Computed values

Calculations on CsCl-type VRu (pressurized to 4 GPa) with vdW-DF-cx yield a DOS within ~0.2 eV of E_F of 1.609 states/eV per atom and a mean Fermi velocity ⟨v_F⟩ of 3.095 10⁵ m/s.
Calculations on alpha-quartz SiO2 (P3221) ([11-20]–[0001] shear strain: +3.6%) with LAK yield a strong-absorption onset (α = 10 μm⁻¹) of 8.400 eV, a reflectivity at 589 nm of 4.490 %, a refractive index n (λ = 589 nm) of 1.538, an extinction coefficient κ (λ = 589 nm) of 0.000, a refractive index n (λ = 193 nm) of 1.662 and an extinction coefficient κ (λ = 193 nm) of 0.000. When unstrained SiO2 (quartz, P3121) is measured, the refractive index is 1.54 (rounded).
With DFT (PBEsol), we obtain for SrPdAl (P-62m) (remark: without LO-TO splitting) a top zone-centre optical mode of 286 cm⁻¹.
With MACE-MPA-0 (machine-learned potential), we obtain for Sc4HfNi5 (P4/mmm) a polycrystalline shear modulus in the Voigt-Reuss-Hill approximation of 45.72 GPa, an E_Hill of 120.4 GPa, an elastic stiffness constant C11 of 182.4 GPa, an elastic stiffness constant C12 of 75.52 GPa, an elastic stiffness constant C13 of 73.25 GPa and an elastic stiffness constant C33 of 175.8 GPa.
Calculations on KBrCl6 (C2/m) (+3% shear strain between [100] and [010]) with PET-MAD-S 1.6 (machine-learned potential) yield a ΔE vs. the undeformed cell of 0.284 meV atom⁻¹ and a shear component of the stress tensor of 0.090 GPa.
With HSE06 hybrid DFT, we obtain for HfNbTe4 (P-3m1) a DOS within ~0.4 eV of E_F of 0.364 states/eV per atom.
With MS1, we obtain for ScMnO3 (P21/c) (remark: not the ground state; doubtful: it includes the strain energy of another functional's geometry) a formation energy per atom of -2.8 eV/atom.
With HSE06+D3, we obtain for beta-InSe (P63/mmc) (pressurized to 1 GPa) a computed energy gap of 1.2 eV. Measurements on InSe (P63/mmc) at ambient pressure find a band gap of 1.34 eV (single crystal, 17 K, optical absorption edge).
With MS-PBEl, we obtain for Mg2Cd5STe6 (Cm) (-1% uniaxial strain along [010]) a computed minimum direct energy gap of 1.210 eV.
Calculations on Pb3SSe2 (P-3m1) (+1.5% biaxial strain in the (0001) plane) with r2SCAN meta-GGA yield a computed minimum direct energy gap of 0.699 eV.
Calculations on Sr2Cu2Al (R-3m) (biaxial ε_∥ = -1.2%, (0001) plane) with r2SCAN meta-GGA yield an out-of-plane strain normal to (0001) of 0.000 %.
Calculations on Au6Sn2Bi3Sb (Amm2) (+0.8% axial strain in the [001] direction) with DFT (PBEsol) yield a DOS within ~0.4 eV of E_F of 0.436 states/eV per atom, a ΔE vs. the undeformed cell of 0.729 meV atom⁻¹ and a uniaxial tensile stress (negative in compression) of 1.156 GPa.